Calculated properties

- ordered In₀.₆Al₀.₄P in Cm: r2SCAN+D3(BJ) computed largest spacing between adjacent energy levels near the Fermi level 1.800 eV, computed HOMO-LUMO gap 1.800 eV [measured: In0.6Al0.4P (alloy, P63mc): band gap = 2.23 eV (nanostructure, 300 K, photoluminescence)]
- Ge₂Nb₂Ti in P4/mbm, neutral Ti vacancy, pure-element reservoirs, 30-atom supercell: r2SCAN+rVV10 (remark: doubtful: it includes the strain energy of another functional's geometry) defect formation energy 3.13 eV